hybrid DFT (HSE06) predicts that monoclinic Sr₃CuRu₂O₉ [C2/c] has a calculated Eg of 2.2 eV. DFT (r2SCAN) predicts that tetragonal Mn₄Fe₁₁Ga₅ [P4/mmm] has a magnetic moment of 2.0 μB per atom. Measurements on LaZn2 (Imma) find a volume of 23.00 Å³/atom (diffraction). DFT (r2SCAN) predicts that orthorhombic LaZn₂ [Imma] has an average volume per atom of 22 Å3/atom. DFT (r2SCAN) predicts that CaRe2Ge2 [I4/mmm] has a formation enthalpy of -0.1 eV per atom.